| crystal | symmetry | case | functional | remark | result | measured |
|---|---|---|---|---|---|---|
| Sr3GaO | Pm-3m | - | HISS | - | density of electronic states g(E) within roughly 0.4 eV on either side of the Fermi level 0.538 states/eV per atom | - |
| Ba2RhAgN | P4/mmm | P substituting for N, 1 in 6 | DFT-r2SCAN | - | substitution energy -0.17 eV | - |
| Ni₂YGe | - | (101̄0)-oriented film, ~10 Å thick, indexed on the ordered crystal's axes | DFT-PBEsol | - | lattice constant a 4.046 Å; lattice parameter b 8.914 Å; average nearest-neighbor distance 2.449 Å; out-of-plane distance between the outermost atoms 8.913 Å | - |
| Co5Al6 | C2/m | Sn substituting for Al (12-fold site), 1 in 18 | DFT-r2SCAN | - | substitution energy 1.24 eV | - |
| monoclinic TaZrHf₂S₈ | P2/m | bismuth atom occupying a hafnium lattice site (site 1 of 2), 1 of 4 replaced | rev-vdW-DF2 | - | density of electronic states g(E) within roughly 0.4 eV on either side of the Fermi level 0.346 states/eV per atom | - |
| monoclinic SnZn₈Cu₄ | C2/m | cadmium atom occupying a zinc lattice site (14-fold site), 1 of 16 replaced | DFT (LDA) | doubtful: it includes the strain energy of another functional's geometry | substitution energy 0.29 eV | - |
| 1T-TiSSe | P3m1 | - | DFT (LDA) | - | calculated band gap Eg 0.00 eV | - |
| HfAuAg | - | (110) film, about 8 Å thick | DFT-HSE06 | - | calculated band gap Eg 0.00 eV | - |
| tetragonal IrCs₂ClBr₅ | I4mm | (100) surface, t_film = 3.7 Å | DFT (LDA) | - | work function 5.77 eV | - |
| tetragonal Cu₄Au | I4/mmm | (110) surface, t_film = 7.7 Å | DFT-HSE06 | - | calculated band gap Eg 0.00 eV | - |
| monoclinic SnPt₂Sb₃ | Pm | neutral antimony-site vacancy (site 3 of 3), 24-atom supercell, elemental reference states | DFT (LDA) | doubtful: it includes the strain energy of another functional's geometry | formation enthalpy 3.43 eV | - |
| orthorhombic TlRbCsSb | Imm2 | (010) surface, t_film = 9.3 Å | optB88-vdW | doubtful: it includes the strain energy of another functional's geometry | surface formation energy 0.32 J m-2 | - |
| orthorhombic Ga₂AuMgBa | Imm2 | (100) surface, t_film = 8.9 Å | DFT-HSE06 | - | density of electronic states g(E) within roughly 0.2 eV on either side of the Fermi level 0.605 states/eV per atom | - |
| rhombohedral AlFeBi₂O₆ | R3̄ | cadmium atom occupying an iron lattice site, 1 of 4 replaced | r2SCAN+rVV10 | not the ground state | substitution energy 2.14 eV | - |
| monoclinic CuSi₂P₃ | Cm | selenium atom occupying a phosphorus lattice site (next to 2 Cu and 2 Si), 1 of 15 replaced | DFT-r2SCAN | - | lattice constant a 6.441 Å; lattice parameter b 11.05 Å; lattice parameter c 3.713 Å; avg. dopant–NN distance (4 neighbors) 2.398 Å; volume change per atom 0.834 % | - |
| tetragonal ZnNiPtTi | I4̄m2 | - | DFT-PBEsol | - | formation enthalpy -0.65 eV/atom | - |
| tetragonal CuPrSb₂ | P4/nmm | - | PBEsol+SOC | - | net magnetic moment μ 0.49 Bohr magnetons per atom | saturation moment per atom 0.35 μB (layered tetragonal, single crystal, in a saturating field, along c, 3 K, SQUID magnetisation) |
| tetragonal AlGaAg₆ | P4/mmm | neutral silver-on-aluminum antisite, supercell of 32 atoms | r2SCAN+D3(BJ)-ATM | - | density of electronic states g(E) within roughly 0.4 eV on either side of the Fermi level 0.267 states/eV per atom | - |
| monoclinic RuAsTe | P2₁/c | - | DFT (LDA) | doubtful: it includes the strain energy of another functional's geometry | formation enthalpy -0.43 eV/atom | - |
| CoAg | P3m1 | (11-20) surface, 4.0 Å film | DFT-PBEsol | - | work function 4.43 eV | - |
| Ba2CdP2 | Cmc21 | (100) surface, 8.9 Å film | vdW-DF-C09 | doubtful: it includes the strain energy of another functional's geometry | surface formation energy 1.02 J m-2 | - |
| monoclinic Al₈WTaTi₂ | Pm | - | PET-OMAD-S (machine-learned potential) | - | volume per atom 15.4 A^3/atom | - |
| Heusler SnPd₂Sc | - | tantalum atom occupying a scandium lattice site, 1 of 8 replaced | SevenNet-l3i5 (machine-learned potential) | - | substitution energy 1.89 eV | - |
| monoclinic Al₄Ca₅ | C2/m | neutral aluminum-site vacancy (next to 2 Al), supercell of 36 atoms | DFT-PBEsol | - | density of electronic states g(E) within roughly 0.4 eV on either side of the Fermi level 0.738 states/eV per atom | - |
| Ti2BrI5 | Amm2 | Te substituting for I (site 3 of 3), 1 in 20 | rVV10 | doubtful: the moment doesn't fit the electron count, so bands are partly filled on this k-mesh | density of electronic states g(E) within roughly 0.4 eV on either side of the Fermi level 0.702 states/eV per atom; spin polarisation in the vicinity of the Fermi level 21.65 %; total spin magnetic moment of the cell 1.194 Bohr magnetons; largest local magnetic moment (spin contribution) 0.543 Bohr magnetons | - |
| SrMgAu2Ge2 | P-3m1 | - | PET-MAD-S 1.6 (machine-learned potential) | - | elastic stiffness constant C44 17.46 GPa; Poisson's ratio from the Hill-averaged bulk and shear moduli 0.342; vL (polycrystal) 3.413 km s⁻¹; transverse elastic wave velocity in the polycrystal 1.672 km s⁻¹; θD from elastic constants 201.9 K | - |
| Si2C | I-4m2 | neutral Si vacancy (next to 2 C), 54-atom cell | DFT-PBEsol | - | density of electronic states g(E) within roughly 0.4 eV on either side of the Fermi level 0.156 states/eV per atom | - |
| tetragonal Ta₃Si | I4̄ | (110) surface, t_film = 14.4 Å | DFT-HSE06 | doubtful: it includes the strain energy of another functional's geometry | surface formation energy 2.62 J m-2 | - |
| Sr2As | I4/mmm | P substituting for As, 1 in 10 | DFT-r2SCAN | - | calculated HOMO-LUMO gap 0.000 eV | - |
| tetragonal Co₂KSe₂ | I4/mmm | - | DFT-PBEsol | - | bulk modulus B 49 GPa | - |
| Rh2O3(II)-type In₂O₃ | - | (010) surface, t_film = 5.5 Å | HSE06@PBE | - | calculated band gap Eg 1.97 eV | bulk In2O3 (phase not stated): optical gap 3.7 eV (direct) |
| tetragonal Al₃IrCo₃Ag | P4mm | - | DFT-r2SCAN | - | calculated band gap Eg 0.00 eV | - |